Formula & Space group & System & Theory & Result & expt. \\
\hline
K3NaMnCl6 & R-3c & spins ferromagnetic & LDA & unit cell dimension a 11.55 Å; cell parameter along the c axis 13.44 Å; volumetric mass density 2.616 g/cm³; average nearest-neighbor distance ⟨d_NN⟩ 2.660 Å & K3NaMnCl6 (R-3c): a = 12.097, c = 13.956 Å (diffraction) \\
Ag₃Sb & #187 & - & LDA & D(E) averaged from about 0.2 eV below to about 0.2 eV above E_F 0.344 states/eV per atom; average v_F 9.734 10⁵ m/s & - \\